{"formula": "Cu2GeSe3", "sg": "Cc", "xc": "DFT (LDA)", "remark": "doubtful: the gap is so narrow that the bands may be crossed or inverted", "computed smallest direct gap [eV]": 0.101, "observed": "band gap = 0.81 eV (300 K, optical absorption edge)"}
{"formula": "ZnSiSb2", "sg": "No. 160", "xc": "vdW-DF-cx", "density of states within about 0.4 eV of the Fermi level [states/eV per atom]": 0.238}
{"formula": "MgSn3O4", "sg": "No. 38", "xc": "DFT (LDA)", "computed band gap [eV]": 0.71}
{"formula": "ordered GaSe0.5S0.5", "sg": "No. 160", "case": "sheet, layer count 2", "xc": "DFT (LDA)", "remark": "doubtful", "electron affinity [eV]": 4.64}
{"formula": "2H-MoSe2", "xc": "PBE0", "computed widest gap near the Fermi level [eV]": 2.123, "computed gap between filled and empty levels [eV]": 2.123, "observed": "band gap = 1.1 eV (n-type)"}
{"formula": "Ga2GeSiO7", "sg": "No. 8", "case": "(010)-oriented surface, 8.2-Å-thick slab", "xc": "DFT-PBEsol", "computed band gap [eV]": 2.86}
{"formula": "BiSb3Te6", "case": "sheet", "xc": "HSE06@PBE", "computed band gap [eV]": 1.13}
{"formula": "LaYGeO5", "sg": "No. 7", "case": "substitutional arsenic impurity at the oxygen site (site 4 of 10), 1 out of 20", "xc": "DFT-PBE", "mean distance from the doped site to its nearest neighbour [Å]": 2.304, "change in volume per atom [%]": 5.381}
{"formula": "Ga3Al2P4As", "sg": "No. 44", "case": "neutral gallium vacancy (next to 1 As and 3 P), 30-atom host supercell", "xc": "DFT-HSE06", "remark": "doubtful", "net spin moment of the cell [μB]": 0.000, "largest spin moment on one atom [μB]": 0.001}
{"formula": "CoNiB2", "sg": "Amm2", "xc": "PET-OMat-S (machine-learned potential)", "volume [Å³ per atom]": 7.9}
{"formula": "PtNiGe2", "sg": "No. 31", "case": "(010)-oriented surface, 16.7-Å-thick slab", "xc": "DFT-r2SCAN", "density of states within about 0.2 eV of the Fermi level [states/eV per atom]": 0.396}
{"formula": "NbW2MoS8", "sg": "No. 156", "case": "substitutional bismuth impurity at the tungsten site (site 1 of 2), 1 out of 6", "xc": "vdW-DF-C09", "remark": "doubtful", "density of states within about 0.4 eV of the Fermi level [states/eV per atom]": 0.267}
{"formula": "YSc2InN4", "sg": "No. 119", "case": "(100)-oriented surface, 4.6-Å-thick slab", "xc": "DFT-PBEsol", "mean distance to the nearest neighbour [Å]": 2.166, "distance between the film's outermost nuclei [Å]": 2.683, "shortest distance between two atoms [Å]": 2.085}
{"formula": "SnSi2", "sg": "No. 139", "xc": "DFT-PBE", "remark": "doubtful: it includes the strain energy of another functional's geometry", "formation energy [eV per atom]": 0.40}
{"formula": "InGa2P3", "sg": "No. 44", "case": "(100)-oriented surface, 7.9-Å-thick slab", "xc": "DFT-PBE", "computed smallest direct gap [eV]": 1.427}
{"formula": "ordered TiSi0.5Ge0.5", "sg": "No. 12", "case": "(100)-oriented surface, 6.6-Å-thick slab", "xc": "DFT-PBE", "mean distance to the nearest neighbour [Å]": 2.634, "distance between the film's outermost nuclei [Å]": 4.587, "shortest distance between two atoms [Å]": 2.614}